Measurements on CsIO3 (R3m) find a volume of 20.37 Å³/atom (296 K, diffraction). r2SCAN meta-GGA gives cesium iodate (R3m) an average volume per atom of 20.5 Å3/atom. r2SCAN meta-GGA gives SrPdPt3Ag (R3m) a crystal density of 13.29 g/cm³, a mean distance to the closest neighbouring atom of 2.843 Å, a unit-cell parameter a of 5.379 Å, a unit-cell edge length c of 13.28 Å, a mean bond length at the Pd site for 6-fold coordination of 2.703 Å and a mean bond length at the Pt site for 6-fold coordination of 2.694 Å. r2SCAN meta-GGA gives RhCu2 (P-62m) an electronic DOS in a window of about ±0.2 eV centered on the Fermi energy of 0.737 states/eV per atom, a spin polarization P close to the Fermi level of -25.30 % and a largest local magnetic moment (spin contribution) of 0.524 μ_B. Stillinger-Weber (force field) predicts that ordered Hg$_{0.2}$Zn$_{0.8}$Te (R3m) (+1.5% uniaxial strain along [1-100]) has an E$_{strain}$ of 1.157 meV per atom and a uniaxial stress σ (positive in tension) of 0.860 GPa. MACE-MPA-0 (machine-learned potential) predicts that Ga$_{6}$N$_{2}$P$_{3}$As (P3m1) (remark: without LO-TO splitting) has a top zone-centre optical mode of 504 cm⁻¹. optB88-vdW predicts that Ti6NbMoGe4 (C2/m) has a calculated VBM–CBM gap of 0.00 eV. HSE06 hybrid DFT predicts that Mg4TeS3 (Cm) has a crystal density of 2.651 g/cm³, a mean distance to the closest neighbouring atom of 2.494 Å, a unit-cell parameter a of 15.17 Å, a b lattice parameter of 4.169 Å, a unit-cell edge length c of 7.190 Å and a β angle of the conventional unit cell of 117.9 deg. DFT (PBEsol) gives Ti2Si (P4/nmm) a ρλ along the c-axis of 16.74 10⁻¹⁶ Ω m² and an energy per atom referenced to the P$\bar{6}$2m structure of 49.34 meV per atom. DFT (PBEsol) predicts that MgHfSiO$_{5}$ (Cc) has a lowest ω$_{opt}$(Γ) (< 0 if imaginary) of 86.10 cm⁻¹, a mean electronic dielectric constant ε$_{∞}$ of 3.425 and a long-wavelength refractive index n$_{∞}$ averaged over polarisation directions of 1.851. DFT-LDA predicts that GeSi$_{8}$C (R3m) (remark: doubtful: it includes the strain energy of another functional's geometry) has a ΔE$_{f}$ of 0.21 eV/atom. DFT-LDA predicts that TaNb3Pt4 (Fmm2) (remark: doubtful: it includes the strain energy of another functional's geometry) has a ΔE$_{f}$ of -0.66 eV/atom. MS0 predicts that NaGeO$_{6}$I (P312) has a m$_{e}$* of 0.53 m_0. DFT (PBEsol) gives RuCuAl2 (P63mc) an arithmetic mean of the Voigt and Reuss shear moduli of 55.76 GPa, a Hill Young's modulus E$_{H}$ of 148.6 GPa, a c$_{11}$ of 255.3 GPa, a c$_{12}$ of 101.7 GPa, a c$_{13}$ of 90.59 GPa and a c$_{33}$ of 253.0 GPa. r2SCAN meta-GGA gives KNaMgTe$_{2}$ (I$\bar{4}$m2) a direction-averaged hole mass m$_{h}$ (harmonic mean) of 0.771 m_0. r2SCAN+SOC gives CoMn (Pm$\bar{3}$m) a total magnetic moment per atom of 2.03 μB per atom. DFT-LDA predicts that LiSn2I5 (C2) (remark: without LO-TO splitting) has a top zone-centre optical mode of 254 cm⁻¹.